{"formula": "CdBeS2", "sg": "I-42d, #122", "xc": "r2SCAN meta-GGA", "aa component of the lattice thermal conductivity tensor at 300 K (BTE with r2SCAN force constants) [W m-1 K-1]": 9.90, "lattice thermal conductivity along the b axis at 300 K (BTE, r2SCAN) [W m-1 K-1]": 9.90, "c-axis κ_lat at 300 K from first-principles Boltzmann transport (r²SCAN) [W m-1 K-1]": 7.31, "thermal-conductivity-weighted median phonon mean free path at 300 K from r2SCAN BTE calculations [nm]": 207.2, "κL (avg., isotopically pure, 300 K, r2SCAN-BTE) [W m-1 K-1]": 9.30, "four-phonon contribution to the total scattering rate of heat-carrying phonons at 300 K (BTE, r2SCAN) [%]": 8.5}
{"formula": "MgMo2O4", "sg": "Fd-3m, #227", "xc": "r2SCAN+U", "shear elastic modulus [GPa]": 43, "elastic modulus (E) [GPa]": 118}
{"formula": "GdVB4", "sg": "Pbam", "xc": "PBEsol, harmonic", "lowest Γ-point optical phonon frequency (PBEsol, negative if imaginary) [1/cm]": 121, "GGA-PBEsol frequency of the top Gamma-point phonon excluding the LO shift [1/cm]": 874, "lowest phonon frequency at cell-doubling q-points (PBEsol, negative if imaginary) [1/cm]": 75, "largest imaginary phonon frequency from PBEsol (shown as negative, 0 if none) [1/cm]": 0, "PBEsol highest phonon frequency ω_max [1/cm]": 883, "mean vibrational frequency calculated with the PBEsol functional [1/cm]": 478}
{"formula": "Zr2Nb2C3", "sg": "R-3m, #166", "xc": "r2SCAN+rVV10", "B0 [GPa]": 231}
{"formula": "SmPdGa", "sg": "Pnma, #62", "case": "(201) facet", "xc": "r2SCAN meta-GGA", "work function φ [eV]": 3.48}
{"formula": "MgZnTeSe", "sg": "Pca21", "xc": "r2SCAN meta-GGA", "formation energy per atom [eV per atom]": -0.99}
{"formula": "Pb2O(SeO4)", "sg": "C2/m, #12", "xc": "r2SCAN meta-GGA", "formation energy per atom [eV per atom]": -1.12}
{"formula": "NaCu3As2", "sg": "C2/m, #12", "xc": "r2SCAN+rVV10", "theoretical Eg [eV]": 0.00}
{"formula": "AgCuHgGeSe4", "sg": "I-4, #82", "xc": "HSE06 hybrid DFT", "theoretical Eg [eV]": 0.65}
{"formula": "AgMg2GaTe4", "sg": "I-42m, #121", "xc": "r2SCAN meta-GGA", "formation energy per atom [eV per atom]": -0.69}
{"formula": "NaInSe2", "sg": "R-3m", "xc": "r2SCAN meta-GGA", "average volume per atom [Å³/atom]": 24.0, "expt.": "volume 23.79 Å³/atom (diffraction)"}
{"formula": "OsGe", "sg": "P213", "xc": "HSE06 hybrid DFT", "theoretical Eg [eV]": 0.94}
{"formula": "Sc3MoO6", "sg": "R-3, #148", "xc": "r2SCAN+U", "B0 [GPa]": 185}
{"formula": "MnGe2Se4", "sg": "Pnma", "xc": "harmonic phonons (r2SCAN, with PBEsol+U's Born charges)", "frequency of the lowest-lying optic mode at the Brillouin-zone centre (r²SCAN, imaginary taken as negative) [1/cm]": 29, "highest Γ-point phonon frequency without LO-TO splitting (r2SCAN) [1/cm]": 286, "minimum r2SCAN phonon frequency at cell-doubling zone-boundary points (negative if imaginary) [1/cm]": 19, "most negative vibrational frequency with the r2SCAN meta-GGA (0 if all frequencies are real) [1/cm]": 0, "maximum phonon wavenumber at the r2SCAN level [1/cm]": 296, "average phonon frequency (r2SCAN) [1/cm]": 136}
{"formula": "SmThN2", "sg": "R-3m, #166", "case": "gap: HSE06", "xc": "PBEsol, with independent particles", "thickness giving an optical density (OD) of 3 at a wavelength of 193 nm [nm]": 57, "film n at 193 nm": 2.44, "optical constant k of the film at 193 nm": 1.81}
{"formula": "CdAlBiTe", "sg": "Pmn2_1, #31", "case": "(010) facet", "xc": "r2SCAN+rVV10", "ionisation energy [eV]": 4.75}